Calculations on the (100) surface of tetragonal SiHfO4 (P4/nbm) (7.5 Å slab) with DFT-PBEsol yield an E_vac − E_CBM of 3.6 eV.
With DFT-PBE, we obtain for the (010) surface of monoclinic Si2GeN4 (P21/m) (5.9 Å slab) a theoretical direct band gap of 1.662 eV.
With DFT (r2SCAN), we obtain for monoclinic cadmium mercury telluride (CdHg4Te5) (C2) a unit-cell edge length a of 6.574 Å, a b-axis length of 32.79 Å and a unit-cell parameter c of 10.40 Å.
With DFT (r2SCAN), we obtain for a neutral Ti vacancy (site 1 of 3) in Ti3MoAl8 (Imm2) (24-atom cell) a density of states within about 0.4 eV of the Fermi energy of 0.477 states/eV per atom.
With PBEsol+SOC, we obtain for B substituting for C (next to 2 Hf and 4 Ta) in Hf3Ta2C5 (Immm) (20% B) a density of states within about 0.4 eV of the Fermi energy of 0.233 states/eV per atom.
With PET-OMat-S+D3(BJ) (machine-learned potential), we obtain for tetradymite-type Sb2SeTe2 a volume of 30 Å³ per atom. Measurements on Sb2SeTe2 (R-3m) find a volume of 30.32 Å³/atom (302 K, diffraction).
With HSE06@PBE, we obtain for a two-dimensional crystal of orthorhombic SnGeSe2 (Pmc21) (layer count 2) (remark: doubtful) an E_vac − E_CBM of 3.7 eV.
Calculations on silver substituting for magnesium in T2-MgAl2C2 (P-3m1) (1/9 substitution) with DFT (r2SCAN) yield a unit-cell edge length a of 3.378 Å, a unit-cell parameter c of 5.801 Å, an average of the 12 shortest interatomic distances from the doping site of 2.685 Å and an atomic volume change ΔΩ/Ω_0 of 0.970 %.
Calculations on a neutral missing gallium atom (next to 4 As) in rhombohedral Ga2AsSb (R3m) (32-atom supercell) with DFT-PBEsol yield a density of states within about 0.4 eV of the Fermi energy of 0.242 states/eV per atom.
Calculations on a neutral missing tin atom (next to 2 Ge and 2 Si) in orthorhombic SnGe3Si3 (Imm2) (28-atom supercell, referenced to the pure elements) with WC (remark: doubtful: it includes the strain energy of another functional's geometry) yield an E_form of 2.8 eV.
Calculations on orthorhombic La3Sc intermetallic (Imm2) with DFT-PBEsol yield a unit-cell edge length a of 3.588 Å, a b-axis length of 11.55 Å, a unit-cell parameter c of 6.106 Å, a mass density of 6.058 g/cm3, a ⟨d_NN⟩ of 3.468 Å and a shortest interatomic distance of 3.451 Å.
With DFT-PBEsol, we obtain for tetragonal ScSiGeNbO8 (I-4m2) a S-wave velocity of the polycrystalline material of 4.463 km s⁻¹ and a Debye temperature from elastic constants of 672.4 K.
Calculations on a neutral Cu interstitial in Si2N2O (Cmc21) (30-atom cell) with PBE+D3 yield a total spin magnetic moment of the cell of 1 μ_B and a maximum spin magnetic moment on a single atom of 0.191 μ_B.
Calculations on the (001) surface of orthorhombic WMo intermetallic (Imma) (8.9 Å slab) with MACE-MPA-0 (machine-learned potential) yield a specific surface energy of 3.0 J/m^2.
Calculations on a (001) surface slab of AuGa intermetallic (roughly 13 Å in thickness, outermost Ga sites occupied by Al) with DFT-PBE yield a WF of 4.3 eV.
With DFT-PBE, we obtain for rhombohedral lead cadmium telluride (PbCdTe2) (R-3m) (remark: doubtful) a density of states within about 0.4 eV of the Fermi energy of 0.152 states/eV per atom.
Calculations on a neutral Cl-on-P antisite (site 2 of 2) in Li8P2BrCl (P2/m) (24-atom cell, from the pure elements) with DFT-PBEsol yield an E_form of 0.0 eV.
With PET-OMAD-S (machine-learned potential), we obtain for aluminum substituting for silicon (site 1 of 5) in rhombohedral Ge7Si5 (R3) (1/10 substitution) a substitutional energy of 0.4 eV.
With MACE-MPA-0 (machine-learned potential), we obtain for the (100) surface of orthorhombic Fe2SeTe (Pmmn) (7.8 Å slab) a specific surface energy of 0.1 J/m^2.
Calculations on the (11-20) surface of CdZnSeTe (R3m) (12.7 Å film) with PBE0+D3(BJ)-ATM yield an E_vac − E_CBM of 3.3 eV.
Calculations on the (10-11) surface of trigonal barium silver sulfide (BaAg2S2) (P-3m1) (13.5 Å slab) with DFT (r2SCAN) (remark: doubtful: it includes the strain energy of another functional's geometry) yield a specific surface energy of 0.6 J/m^2.
With MACE-MPA-0 (machine-learned potential), we obtain for aluminum substituting for silicon in tetragonal ThSiS (I4/mmm) (1/10 substitution) a substitutional energy of 0.6 eV.
Calculations on tetragonal ZnSnSb2 (zinc tin antimonide) (I-42d) with HSEsol yield a theoretical direct band gap of 0.657 eV. In the lab, it shows a band gap of 0.4 eV.
Calculations on a neutral H interstitial in beta-ZrSi (Cmcm) (24-atom cell) with DFT-PBE (remark: doubtful: the average over energy may be far from the value at the Fermi level itself, and can even change the other way) yield a density of states within about 0.4 eV of the Fermi energy of 0.340 states/eV per atom.